## tetragonal Rh5Zn (space group #123), under biaxial strain of +1.6% in the (001) plane
PBEsol results
density of electronic states g(E) within roughly 0.2 eV on either side of the Fermi level: 1.281 states/eV per atom
energy difference ΔE with respect to the unstrained lattice: 7.693 meV per atom
mean in-plane stress σ∥ (positive = tensile): 5.208 GPa

## tetragonal ordered Cs0.5K1.5Te (space group #115)
PBEsol results
elastic stiffness c13: 8.92 GPa
elastic stiffness c33: 21.79 GPa
elastic stiffness c44: 4.44 GPa
Poisson's ratio from the Hill-averaged bulk and shear moduli: 0.323
speed of sound (longitudinal, polycrystalline): 2.639 km/s
transverse elastic wave velocity in the polycrystal: 1.351 km/s

## rock-salt hafnium(III) nitride, strained +3.6% in shear between [001] and [110]
r2SCAN results
average nearest-neighbor distance: 2.263 Å
d_min(Hf–first shell): 2.263 Å
first-shell Hf bond distance (max.): 2.263 Å

## CdCrF6 (space group R-3)
PBEsol results
maximum site-projected spin moment: 1.696 Bohr magnetons

## orthorhombic SiGe2 (space group #20)
N12-SX results
computed bandgap energy: 1.3 eV

## rhombohedral RbCd4P2Bi (space group #166)
MACE-MPA-0 (machine-learned potential) results
remark: without LO-TO splitting
ω_max(Γ): 237 cm-1

## tetragonal TiCo3Al2 (space group #123)
r2SCAN results
remark: doubtful
ΔHf: -0.5 eV atom⁻¹

## monoclinic Mg4Pd3AuAl2 (space group #5)
LAK results
computed bandgap energy: 0.0 eV

## monoclinic ordered Cd0.5Hg0.5S (space group #5), under biaxial strain of -1.2% in the (010) plane
r2SCAN results
lattice parameter along the a axis: 20.08 Å
b-axis length: 4.121 Å
c: 6.956 Å
D_calc: 6.958 g/cm³
average nearest-neighbor distance: 2.440 Å
first-shell S bond distance (max.): 2.767 Å

## Mg3Sc4Ru (space group P4/mmm)
SevenNet-l3i5 (machine-learned potential) results
elastic stiffness c44: 36.39 GPa
Poisson's ratio from the Hill-averaged bulk and shear moduli: 0.323
speed of sound (longitudinal, polycrystalline): 4.997 km/s
transverse elastic wave velocity in the polycrystal: 2.557 km/s
θD from the mean sound velocity: 305.6 K

## CoSb3 (space group Im-3)
r2SCAN results
lattice parameter along the a axis: 9.056 Å
D_calc: 7.588 g/cm³
average nearest-neighbor distance: 2.528 Å
d_min(Sb–first shell): 2.528 Å
first-shell Sb bond distance (max.): 2.528 Å
lab value: a = 9.034 Å (skutterudite, powder X-ray diffraction reference card), density 7.64 g/cm³ (skutterudite, 298 K, X-ray density)

## orthorhombic IrCuAl2 (space group #67)
r2SCAN results
lattice parameter along the a axis: 5.072 Å
b-axis length: 8.055 Å
c: 5.203 Å
D_calc: 9.677 g/cm³
average nearest-neighbor distance: 2.543 Å
lab value: a = 5.065 Å (X-ray powder diffraction, on the paper's own axes)

## Al5AgSe8 (space group F-43m)
PBEsol results
bulk modulus: 73 GPa

## tetragonal Mg2ScSn (space group #123)
PET-OMAD-S (machine-learned potential) results
ΔHf: -0.4 eV atom⁻¹

## half-Heusler HfPtGe
PBEsol results
elastic stiffness c44: 82.30 GPa
Poisson's ratio from the Hill-averaged bulk and shear moduli: 0.324
speed of sound (longitudinal, polycrystalline): 4.394 km/s
transverse elastic wave velocity in the polycrystal: 2.240 km/s
θD from the mean sound velocity: 280.0 K

## tetragonal TaNb2Si2 (space group #127)
PBEsol results
θD from the mean sound velocity: 493.0 K

## cubic Sr4In6O12Te (space group #217)
r2SCAN results
ΔHf: -2.0 eV atom⁻¹

## trigonal VWSe3Te (space group #156)
r2SCAN+D3(BJ) results
min. optical phonon freq. at Γ (imag. as negative): 22.55 cm-1

## tetragonal CaMgAu2Si (space group #119)
HSE06 results
computed bandgap energy: 0.0 eV

## hexagonal KICl2 (potassium iododichloride) (space group #194)
PBEsol results
mean electronic dielectric constant ε∞: 2.713
directionally averaged long-wavelength refractive index: 1.647
optical anisotropy Δn (ne − no): 0.497

## orthorhombic MgZnGeO4 (space group #36)
rigid-ion Morse (force field) results
maximum zone-centre vibrational frequency of the computational cell: 830.4 cm-1

## monoclinic Ba2ZnIn3 (space group #8)
MS-PBEl results
remark: doubtful: it includes the strain energy of another functional's geometry
ΔHf: -0.5 eV atom⁻¹

## tetragonal ScTaP2 (space group #123), keeping the ScZrP2 lattice
r2SCAN results
density of electronic states g(E) within roughly 0.2 eV on either side of the Fermi level: 0.547 states/eV per atom
average Fermi velocity: 6.428 10⁵ m/s
direction-averaged Drude plasma frequency: 5.985 eV
unscreened plasma energy in the basal plane: 5.830 eV
Drude plasma energy ħω_p along the c axis: 6.283 eV
ρ0λ averaged over transport directions: 9.646 10⁻¹⁶ Ω m²

## trigonal Cd4Zn2STe5 (space group #156)
PBE0-1/3 results
computed bandgap energy: 2.2 eV